## PbMg3SeTe3 (Pmm2)
r²SCAN results
mean atomic volume: 35.0 Å³ per atom

## Ga₂NAs (P4̄m2)
r²SCANh results
remark: doubtful: the k-mesh, or the interpolation on it, may be too coarse
calculated smallest direct gap: 0.234 eV

## V₄InSnC₂ (P6̄m2)
r²SCAN results
lowest optical phonon frequency at Γ (imaginary shown as negative): 72.04 cm^-1

## ordered CaGe₂As₀.₅P₁.₅ (Pm)
rVV10 results
electronic density of states near the Fermi level (within about 0.2 eV): 0.059 states/eV per atom

## Ta₃Mo₅ (Fmmm)
HSE06 results
mean atomic volume: 16.2 Å³ per atom

## γ-Si3N4 (Fd-3m), +1.6% uniaxial strain along [001]
PET-OMAD-S (machine-learned potential) results
mean atomic volume: 8.4 Å³ per atom
experiment: unstrained Si3N4 (P63/m): volume = 10.40 Å³/atom (295 K, diffraction)

## ordered Mg₀.₂₅Zn₀.₇₅F₂ (Immm)
SevenNet-l3i5+D3(BJ) (machine-learned potential) results
mean atomic volume: 11.8 Å³ per atom

## Zn₂PBr (I4̄2d), -1% uniaxial strain parallel to [001]
r²SCAN results
ΔE vs. the undeformed cell: 0.324 meV/atom
uniaxial stress σ (positive in tension): -0.440 GPa

## CdAgGaSe₂S (P1)
r²SCAN results
mean atomic volume: 25.1 Å³ per atom

## Ca₂MgTe₃ (P3̄m1)
PET-OMAD-S (machine-learned potential) results
formation enthalpy: -1.38 eV per atom

## Y₂BiO₂ (I4/mmm)
LDA results
formation enthalpy: -3.00 eV per atom

## Hf2NbIrO8 (Cmm2)
r²SCAN+rVV10 results
formation enthalpy: -2.87 eV per atom

## NaLi₄NBr₂ (R3̄m)
MACE-MPA-0 (machine-learned potential) results
GH: 24.55 GPa
Hill-averaged Young's modulus: 60.02 GPa
elastic stiffness coefficient c11: 72.99 GPa
elastic stiffness coefficient c12: 27.51 GPa
elastic stiffness coefficient c13: 13.13 GPa
elastic stiffness coefficient c33: 71.80 GPa

## ordered Ge₀.₅Sn₀.₅S₁.₅Te₀.₅ (P3m1)
HSE06+D3(BJ) results
formation enthalpy: -0.27 eV per atom

## Sc8In (I4/mmm)
PBEsol results
electronic density of states near the Fermi level (within about 0.4 eV): 1.645 states/eV per atom

## La2IrTe (R-3m)
PBEsol results
remark: without LO-TO splitting
highest optical phonon frequency at Γ: 150 cm^-1

## Hf3SnO8 (I-42m), +2.4% biaxial strain in the (001) plane
DD-RSH-CAM results
calculated smallest direct gap: 6.277 eV

## BeZnTe2 (P3m1), -0.75% biaxial strain in the (0001) plane
PBEsol results
ΔE vs. the undeformed cell: 1.120 meV/atom
mean in-plane stress σ∥ (positive = tensile): -0.915 GPa

## Co₂Ni₃Ag (P4/mmm), biaxially strained by -1.5% in the (001) plane
r²SCAN results
electronic density of states near the Fermi level (within about 0.2 eV): 0.833 states/eV per atom
degree of spin polarisation around EF: -68.71 %
largest single-site spin moment (m_max): 2.051 μ_B
ΔE vs. the undeformed cell: 4.088 meV/atom
mean in-plane stress σ∥ (positive = tensile): -3.556 GPa

## ScBiSb₂Se₂Te₄ (Pm), biaxially strained by +1.5% in the (010) plane
GLLB-SC results
calculated smallest direct gap: 1.315 eV

## ZrMo₂N₃ (P4/mmm)
PET-OMat-S (machine-learned potential) results
lowest optical phonon frequency at Γ (imaginary shown as negative): -287.2 cm^-1

## Rb3K3Hg3Te2Se (Imm2), at 3 GPa
M08-HX results
calculated electronic band gap: 4.55 eV

## GdScO₂ (R3̄m)
SCAN+rVV10 results
formation enthalpy: -3.15 eV per atom

## ZrAuGa (F4̄3m)
rSCAN results
electron effective mass m*: 0.43 m_e

## AlGeS₂ (R3̄m)
PBEsol results
lowest optical phonon frequency at Γ (imaginary shown as negative): -28.55 cm^-1

## NaAlS2 (R-3m)
r²SCAN+D4 results
electron effective mass m*: 0.28 m_e

## ordered Cd₀.₂₅Zn₀.₇₅S₀.₇₅Te₀.₂₅ (Cm), -1.5% uniaxial strain parallel to [100]
PET-OMAD-S (machine-learned potential) results
mean atomic volume: 22.5 Å³ per atom

## Nb₅Fe (P4/mmm), biaxially strained by -0.8% in the (001) plane
TASK results
net magnetization: 0.07 μ_B/atom

## Mg₃Cd₃Se₂Te₄ (P3m1)
LMBJ results
electron effective mass m*: 0.21 m_e

## TaPt (P4/nmm)
r²SCAN results
elastic stiffness coefficient c13: 189.1 GPa
elastic stiffness coefficient c33: 354.0 GPa
elastic stiffness coefficient c44: 130.2 GPa
VRH Poisson's ratio: 0.336

## Al₂BSb₃ (I4̄m2)
PBEsol results
GH: 34.08 GPa
Hill-averaged Young's modulus: 86.89 GPa
elastic stiffness coefficient c11: 111.5 GPa
elastic stiffness coefficient c12: 30.23 GPa
elastic stiffness coefficient c13: 46.33 GPa
elastic stiffness coefficient c33: 111.3 GPa

## Sc₂N (R3̄m)
rVV10 results
formation enthalpy: -1.31 eV per atom